rhombohedral Ge₂SnTiO₆ in R3m
functional: GGA-PBE
density: 5.069 g/cm³
mean distance to the nearest neighbour: 1.962 Å
lattice constant a: 5.656 Å
lattice constant c: 14.47 Å
mean distance from the Ge site to its 3 nearest neighbours: 2.025 Å

LaYAl2O6 in P3m1
functional: MACE-MPA-0 (machine-learned potential)
formation energy: -2.91 eV/atom

Ga3As2Bi in I-4m2
functional: r²SCAN
lowest optical phonon at the zone centre (negative if imaginary): 45.91 cm⁻¹

TaW6 in I4/mmm
functional: EAM (force field)
lowest optical phonon at the zone centre (negative if imaginary): 79.85 cm⁻¹

tetragonal TiH₂ (titanium dihydride) in I4/mmm, on the lattice of ZrH2
functional: GGA-PBEsol
mean distance to the nearest neighbour: 2.065 Å
mean distance from the Ti site to its 8 nearest neighbours: 2.065 Å

3C-barium ruthenate, at 4 GPa
functional: MACE-MPA-0 (machine-learned potential)
volume: 13.1 Å³/atom
experiment: BaRuO3 (R-3m) at ambient pressure: volume = 13.78 Å³/atom (diffraction)

orthorhombic Sn₂CaBaO₆ in Pmm2
functional: GGA-PBEsol
volume: 13.7 Å³/atom

orthorhombic BaTiSe₃ (barium titanium selenide) in Amm2
functional: GGA-PBE
volume: 26.8 Å³/atom

cubic YP (yttrium monophosphide) in Fm3̄m
functional: GGA-PBEsol
volume: 22.0 Å³/atom
experiment: volume = 22.69 Å³/atom (diffraction)

cubic NaBr (sodium bromide) in Fm3̄m, on the lattice of NaCl
functional: LDA
computed band gap: 4.71 eV
experiment: unstrained NaBr (NaCl structure, Fm-3m): band gap = 7.5 eV

wurtzite GaN in P63mc, -3% biaxial strain in the (11-20) plane
functional: Stillinger-Weber (force field)
lowest optical phonon at the zone centre (negative if imaginary): 172.9 cm⁻¹

rhombohedral Cd₆Se₅Te in R3, +3% uniaxial strain along [0001], other dimensions held
functional: r2SCAN+D3(BJ)
computed smallest direct gap: 0.946 eV